Simulation summary

Formula, Space group, System, measured, Method, Result
LuY2BiO6, R3, -, -, HSE06, computed direct band gap 4.38 eV; crystal density 7.42 g/cc; energy relative to competing phases 79 meV per atom
MnCoSn4, P4/nbm, -, -, r²SCAN, maximum local magnetic moment 3.72 μ_B; saturation magnetisation μ_0M_s 0.47 T; spin polarization ratio at the Fermi energy (absolute value) 2 %; min(E_non-FM) − EFM 13 meV per magnetic atom
LiCuCr2S4, Imma, -, -, r²SCAN, crystal density 3.97 g/cc; energy relative to competing phases 21 meV per atom; atomisation energy per atom 4.05 eV per atom
sodium bisulfide (NaSH), R3m, gap: G0W0, -, "the Bethe-Salpeter equation (on r²SCAN's bands, from G0W0's gap)", computed energy of the lowest optically active exciton (with Eg from G0W0) 5.22 eV
AgMnF3, I4/mcm, -, -, r²SCAN+U, formation energy from the elements -2.23 eV per atom
Fe8Sb, R-3, -, -, r²SCAN, net magnetization 2.32 Bohr magnetons per atom
W5Ge3, I4/mcm, -, -, r²SCAN, bulk modulus K 256 GPa
KScO2, I-42d, -, -, HSE06, computed direct band gap 5.27 eV
Na2H2S3O10F2, P1, -, -, DD-r²SCANH, computed VBM–CBM gap 11.12 eV
Ca2Pb, Pnma, -, -, r²SCAN+rVV10, net magnetization 0.00 Bohr magnetons per atom
NaCl-type scandium monoarsenide, -, -, volume = 20.39 Å³/atom (diffraction), r²SCAN, cell volume per atom 20.5 Å3/atom
SbAsP2Se6, Cm, -, -, vdW-DF-cx, net magnetization 0.00 Bohr magnetons per atom